First-principles data

[PBEsol] SrCu2Ge2 (I4/mmm): near-Fermi-level density of states (DOS, window half-width ≈ 0.2 eV) = 0.312 states/eV per atom, directionally averaged bare plasma frequency = 5.859 eV, free-carrier plasma energy in the ab plane = 5.333 eV, bare c-axis plasma frequency ω_p,c = 6.789 eV, direction-averaged ρλ = 12.65 10⁻¹⁶ Ω m², ρ_0λ within the basal plane = 14.49 10⁻¹⁶ Ω m²
[PBEsol] AuSbAsCl (R3m): near-Fermi-level density of states (DOS, window half-width ≈ 0.2 eV) = 0.657 states/eV per atom, mean magnitude of the group velocity on the Fermi surface = 4.905 10⁵ m/s
[PBE+D3(BJ)] Cu2CdSnO4 (P-3m1): length of lattice vector a = 3.277 Å, cell length c = 11.11 Å, density ρ = 6.784 g/cc, avg. NN distance r_NN = 2.124 Å
[HSE06@PBE] LaLuTa2O8 (C2), +1% biaxial strain in the (001) plane: calculated band gap E_g = 5.94 eV
[SevenNet-l3i5 (machine-learned potential)] TiMnGa2 (Cmmm): frequency of the lowest Γ-point optical mode (negative values denote imaginary frequencies) = 94.05 1/cm
[PET-OMAD-S (machine-learned potential)] PbHf2W2S6 (P4/mmm): formation enthalpy = -0.72 eV per atom
[SevenNet-0 (machine-learned potential)] ordered Pt2Ge1.5Si1.5 (Pm) (remark: without LO-TO splitting): maximum zone-center phonon frequency (no LO-TO splitting) = 367 1/cm
[PBEsol] WS3 (P-421m): calculated min. direct gap = 1.118 eV
[PBEsol] gamma′-Fe4N (Pm-3m), spins alternating (111) planes: near-Fermi-level density of states (DOS, window half-width ≈ 0.4 eV) = 1.371 states/eV per atom, largest on-site spin moment = 2.842 Bohr magnetons; vs measured: Fe4N (Pm-3m): ordered moment = 2 μB (for Fe, face-centre site)
[MACE-MPA-0 (machine-learned potential)] sphalerite ZnTe, +3% biaxial strain in the (001) plane (remark: without LO-TO splitting): maximum zone-center phonon frequency (no LO-TO splitting) = 159 1/cm; vs measured: unstrained ZnTe (zinc blende, F-43m): highest zone-centre phonon = 177 cm⁻¹ (single crystal, 300 K, off-resonance Raman)
[PBE] Nb3AlC2 (P63/mmc): near-Fermi-level density of states (DOS, window half-width ≈ 0.4 eV) = 0.300 states/eV per atom
[PET-OMat-S (machine-learned potential)] Ti2PdNiSi4 (Pm), +2.4% uniaxial strain along [001]: atomic volume = 14.4 A^3/atom